At the TM level, ordered Zn<sub>0.5</sub>Cd<sub>0.5</sub>S<sub>0.25</sub>Se<sub>0.5</sub>Te<sub>0.25</sub> (Amm2) (remark: doubtful: it includes the strain energy of another functional's geometry) shows an E<sub>form</sub> of -0.49 eV/atom. According to HSE06, ordered SrMg<sub>0.5</sub>Zn<sub>0.5</sub> (Cmmm) has a volume per atom of 33.8 Å^3/atom. According to r²SCAN, PtRu<sub>2</sub>Nb (P4/mmm) (+2.25% shear strain between [100] and [001]) has a D(E) averaged from about 0.2 eV below to about 0.2 eV above E<sub>F</sub> of 0.702 states/eV per atom, a mean magnitude of the group velocity on the Fermi surface of 4.905 10⁵ m/s, a strain energy per atom of 5.170 meV atom⁻¹ and a stress in shear of 4.996 GPa. According to r2SCANh, AlBN<sub>2</sub> (Pmc2<sub>1</sub>) (+1% biaxial strain in the (001) plane) has a calculated VBM–CBM gap of 5.41 eV. According to SG4, TiTaN<sub>2</sub> (P321) has a D(E) averaged from about 0.4 eV below to about 0.4 eV above E<sub>F</sub> of 0.396 states/eV per atom. According to PBEsol, Cu<sub>3</sub>Ta<sub>4</sub> (P6/mmm) (remark: without LO-TO splitting) has a highest optical phonon frequency at Γ of 300 cm-1. According to r²SCAN, ordered In<sub>0.2</sub>Al<sub>0.8</sub>N (I-4) has a calculated lowest direct bandgap of 3.360 eV. Experimentally, In0.2Al0.8N (alloy, P63mc) has a band gap of 4.24 eV (film, along c, 300 K, spectroscopic ellipsometry). At the r2SCAN+SOC level, GaZnBaSi<sub>2</sub> (I-4m2) shows a volume per atom of 21.0 Å^3/atom. At the TM level, ordered Ba<sub>0.25</sub>Ca<sub>0.75</sub>O (Cmmm) shows a volume per atom of 15.7 Å^3/atom. According to LDA, La<sub>2</sub>Ge<sub>2</sub>Se (R-3m) (+2.25% shear strain between [0001] and [11-20]) has a softest optical mode frequency at q = 0 (negative if unstable) of 93.23 cm-1. According to r²SCAN, Hf<sub>2</sub>S (dihafnium sulfide) (P6<sub>3</sub>/mmc) (+1.2% uniaxial strain along [11-20]) has a softest optical mode frequency at q = 0 (negative if unstable) of 78.67 cm-1. According to HSE06, EuAg5 (F-43m) has a net spin moment of 1.25 μB per atom. At the SCAN+rVV10 level, ZnScMg<sub>2</sub> (P4mm) (remark: doubtful) shows a mean magnitude of the group velocity on the Fermi surface of 4.154 10⁵ m/s. At the PBEsol level, MnCuYGe<sub>2</sub> (I-4m2) (+0.75% uniaxial strain along [110]) shows a softest optical mode frequency at q = 0 (negative if unstable) of 103.9 cm-1. At the GLLB-SC level, Cd2HgZnS4 (P-4m2) shows a calculated lowest direct bandgap of 1.715 eV. According to PET-OMat-S (machine-learned potential), ordered Mg<sub>0.5</sub>Zn<sub>1.5</sub>Pd (P6/mmm) has a G<sub>VRH</sub> of 29.09 GPa, a Young's modulus (Voigt–Reuss–Hill average) of 79.05 GPa, an elastic modulus C<sub>11</sub> of 112.2 GPa, an elastic modulus C<sub>12</sub> of 75.11 GPa, an elastic modulus C<sub>13</sub> of 71.39 GPa and an elastic modulus C<sub>33</sub> of 204.2 GPa.